Calculated properties

At the evGW0@PBEsol level, Cd8SeTe7 (P-4m2) shows a theoretical minimum direct energy gap of 1.147 eV.
At the B1WC level, gallium oxide (R-3) (P = 9 GPa) shows a theoretical minimum direct energy gap of 4.945 eV. When Ga2O3 (β, C2/m) at ambient pressure is measured, the smallest direct gap is 4.9 eV (ARPES).
At the HSE06 hybrid DFT level, Sr2BaPbTe4 (P2/m) shows a theoretical minimum direct energy gap of 2.708 eV.
According to r2SCAN+D3(BJ)-ATM, RaInO6I (P312) has a theoretical minimum direct energy gap of 2.894 eV.
According to HSE06+D3, Mg2Al2S2Se3 (P-3m1) has a theoretical minimum direct energy gap of 2.466 eV.
According to vdW-DF3-opt1, ScTlS2 (R-3m) has a theoretical minimum direct energy gap of 1.498 eV.
At the r2SCAN meta-GGA level, Sr2GeSe4 (P21/m) shows a theoretical minimum direct energy gap of 1.847 eV. Experimentally, Sr2GeSe4 (Ama2) has a band gap of 2.0 eV (optical).
According to AM05, ordered Ge0.3Si0.7 (R3m) (+1.5% (0001) biaxial strain, out-of-plane dimension fixed) has a theoretical minimum direct energy gap of 0.828 eV.
According to DFT (PBEsol), Sr2SeH2 (I4/mmm) has a theoretical minimum direct energy gap of 2.231 eV.
According to HSE06 hybrid DFT, In3AlP3Sb (R3m) has a theoretical minimum direct energy gap of 0.155 eV.
According to DFT (PBEsol), alpha-quartz silica (P3221) has a theoretical minimum direct energy gap of 6.013 eV. When SiO2 (P42/mnm) is measured, the optical gap is 8.75 eV (single crystal, 290 K, optical absorption threshold).
According to HSE06 hybrid DFT, TiGeO4 (I41/a) (cell parameters taken from HfGeO4) has a theoretical minimum direct energy gap of 4.020 eV.
According to SCAN, chalcopyrite CuGaSe2 (I-42d) has a theoretical minimum direct energy gap of 0.439 eV. When it is measured, the band gap is 1.65 eV (chalcopyrite, 298 K).
At the DD-PBE0 level, Ag3PO4 (P-3m1) (+0.5% uniaxial strain along [11-20]) shows a theoretical minimum direct energy gap of 3.082 eV.
At the HSE06 hybrid DFT level, Ge3Si (P-4m2) (at 8 GPa) shows a theoretical minimum direct energy gap of 1.154 eV.
At the PBE0 level, KBi2NbO6 (C2/m) shows a theoretical minimum direct energy gap of 5.194 eV.
At the DFT-LDA level, Al2AsSb (P3m1) (at 1.5 GPa) shows a theoretical minimum direct energy gap of 0.303 eV.
According to HSE06 hybrid DFT, PbGe2S2Se (Cmc21) (on the lattice of PbSn2S2Se) has a theoretical minimum direct energy gap of 1.809 eV.
At the HSE06 hybrid DFT level, MgCaZn3O5 (Imm2) shows a theoretical minimum direct energy gap of 3.157 eV.
At the DFT-LDA level, Ca2CdAsSb (Cmc21) (cell parameters taken from Ca2MgAsSb) shows a theoretical minimum direct energy gap of 0.726 eV.
At the HSE06 hybrid DFT level, monoclinic hafnium oxide shows a theoretical minimum direct energy gap of 5.699 eV. Experiment gives it a smallest direct gap of 5.61 eV (monoclinic, powder, 300 K, diffuse reflectance).
At the HSE06+D3 level, 2H-tungsten disulfide (P63/mmc) shows a theoretical minimum direct energy gap of 2.325 eV. Experimentally, it has a smallest direct gap of 1.97 eV (roughly, as the A exciton's energy, at an unstated temperature, by spectroscopic ellipsometry, on exfoliated multilayer flakes).
At the r2SCAN meta-GGA level, Mg5CdZn2O8 (P4/mmm) (P = 5 GPa) shows a theoretical minimum direct energy gap of 3.491 eV.
At the HSE06 hybrid DFT level, Rb2LiYF6 (Fm-3m) shows a theoretical minimum direct energy gap of 9.350 eV.
According to r2SCAN meta-GGA, La4Sc2O9 (P-3m1) has a theoretical minimum direct energy gap of 3.333 eV.
At the DD-RSH-CAM level, In5AlP4As2 (P3m1) (+2.4% biaxial strain in the (0001) plane, other dimensions held) shows a theoretical minimum direct energy gap of 1.025 eV.
According to HSE06 hybrid DFT, Y3TaSe7 (Cmcm) has a theoretical minimum direct energy gap of 1.110 eV.
At the r2SCAN+rVV10 level, Ba3In4O9 (R-3) (on the lattice of Ba3Sc4O9) shows a theoretical minimum direct energy gap of 2.665 eV.
At the MN15 level, TiCoCuSn (F-43m) shows a theoretical minimum direct energy gap of 2.761 eV.
According to HSE06 hybrid DFT, ordered Al0.75In0.25As (P-43m) (P = 3 GPa) has a theoretical minimum direct energy gap of 2.175 eV.
At the DFT (PBEsol) level, sodium peroxide (P42/mnm) shows a theoretical minimum direct energy gap of 2.266 eV.
According to r2SCAN50, 6H-Ba4Ta2O9 (P63/m) has a theoretical minimum direct energy gap of 8.727 eV.